Computed values

At the DFT (PBEsol) level, F<sub>14</sub>GeSiTl<sub>6</sub> (space group Cmmm) shows an effective mass of electrons of 0.48 mₑ.
According to DFT (PBE), CuHf<sub>2</sub>LaO<sub>6</sub> (space group P4/mmm) has a bulk modulus of 167 GPa.
At the DFT (PBEsol) level, ordered Mg<sub>0.5</sub>Zn<sub>0.5</sub>Se (space group P4/mmm) shows a cell volume per atom of 19 Å³/atom.
According to GFN1-xTB (tight binding), NiSi<sub>2</sub> (space group Fm-3m) has a shear modulus (VRH average) of 6.76 GPa, a Hill Young's modulus E<sub>H</sub> of 19.83 GPa, an elastic stiffness coefficient c<sub>11</sub> of 98.09 GPa, an elastic stiffness coefficient c<sub>12</sub> of 97.03 GPa and an elastic stiffness coefficient c<sub>44</sub> of 20.07 GPa.
According to LDA+U, ramsdellite MnO2 (space group Pnma) (remark: not the ground state) has a maximum spin magnetic moment on a single atom of 2.805 Bohr magnetons. As measured, MnO2 (P42/mnm) has an ordered moment of 2.34 μB (for Mn).
At the PET-OMAD-S (machine-learned potential) level, ordered ZnSe<sub>0.4</sub>Te<sub>0.6</sub> (space group I-4m2) shows a formation energy from the elements of -0.5 eV atom⁻¹.
According to BLYP, Co<sub>3</sub>Fe (space group Cmmm) (uniaxial strain ∥ [001]: +2.25%, transverse dimensions constant) has a density of electronic states g(E) within roughly 0.2 eV on either side of the Fermi level of 1.103 states/eV per atom, a ⟨v<sub>F</sub>⟩ of 2.883 10⁵ m/s, a spin polarisation near the Fermi level of -72.77 %, a maximum spin magnetic moment on a single atom of 2.596 Bohr magnetons, a strain energy of 4.520 meV atom⁻¹ and a uniaxial stress (tension positive) of 5.367 GPa.
According to revPBE, InO<sub>4</sub>V (space group Cmmm) has a formation energy from the elements of -1.7 eV atom⁻¹.